Task: estimate the GGA-PBEsol result for B2 AlSc (Pm-3m, no. 221) (-1.5% biaxial strain in the (001) plane, other dimensions held).
Answer: density of states within about 0.2 eV of the Fermi level 0.389 states/eV per atom, mean Fermi velocity 4.483 10⁵ m/s, energy relative to the unstrained cell 4.678 meV/atom and mean in-plane stress, positive in tension -2.788 GPa

Q: What does DFT-LDA give for MnCoPd3Pt3 (P-4m2)?
A: The density of states within about 0.2 eV of the Fermi level is 1.379 states/eV per atom, the spin polarisation near the Fermi level is -34.81 % and the largest spin moment on one atom is 3.639 μB.

Q: What does r²SCAN give for Cd2SeS (Pmn21) (+0.5% biaxial strain in the (001) plane)?
A: The energy relative to the unstrained cell is 0.181 meV/atom and the mean in-plane stress, positive in tension is 0.219 GPa.

Task: estimate the AM05 result for WHfS5 (I4mm, no. 107).
Answer: calculated band gap 0.00 eV

Task: estimate the optB86b-vdW result for SnLi2 (Fm-3m, no. 225) (remark: without LO-TO splitting).
Answer: highest zone-center phonon 276 cm-1

Q: What does revPBE+D3(BJ)-ATM give for ScPO4 (I-4)?
A: The formation energy is -2.67 eV/atom.

Q: What does GGA-PBE give for MgZnO2 (R3m)?
A: The calculated smallest direct gap is 1.623 eV.
Experiment gives MgZnO2 (alloy, P63mc) a band gap of 4.5 eV (film).

Task: estimate the SCAN result for PdPtSi2 (P21, no. 4) (on the lattice of CoPdSi2).
Answer: calculated band gap 0.00 eV

Q: What does GGA-PBEsol give for Cu4RuCo (R-3m, no. 166) (remark: doubtful)?
A: The density of states within about 0.2 eV of the Fermi level is 1.300 states/eV per atom.

Q: What does GGA-PBEsol give for Hf2ZrTiN4 (Cmmm) (+5.4% shear strain between [001] and [010])?
A: The mean distance to the nearest neighbour is 2.197 Å, the shortest distance from Hf to its first shell of neighbours is 2.219 Å and the longest distance from Hf to its first shell of neighbours is 2.228 Å.

Task: estimate the GGA-PBE result for NbTaLi2O6 (P4/mmm, no. 123).
Answer: lowest optical phonon at the zone centre (negative if imaginary) -237.8 cm⁻¹, mean electronic relative permittivity 5.685, long-wavelength refractive index (mean over directions) 2.384 and birefringence (extraordinary less ordinary index) -0.002

Task: estimate the PET-OMat-S (machine-learned potential) result for NbSi3C4 (P3m1, no. 156).
Answer: volume 11.5 Å³/atom